Computed values

At the vdW-DF2 level, the lithium tantalum niobium oxide Li₂TaNbO₆ (space group Amm2, No. 38) (biaxially strained by +0.5% in the (001) plane) shows a volume of 14.9 Å³/atom.
At the r²SCAN+SOC level, InZr₂N MAX phase (uniaxial strain ε = +0.75% along [0001]) shows a volume of 17.5 Å³/atom.
According to DFT-PBEsol, rock-salt PbTe (uniaxial strain ε = +2.25% along [110]) has a volume of 33.7 Å³/atom. When unstrained PbTe (Fm-3m) is measured, the volume is 33.60 Å³/atom (diffraction).
According to PET-MAD-S 1.6+D3(BJ) (machine-learned potential), CuAlS2 (space group P-4m2) (at 6 GPa) has a volume of 17.0 Å³/atom. Measurements on CuAlS2 (I-42d) at ambient pressure find a volume of 18.57 Å³/atom (diffraction).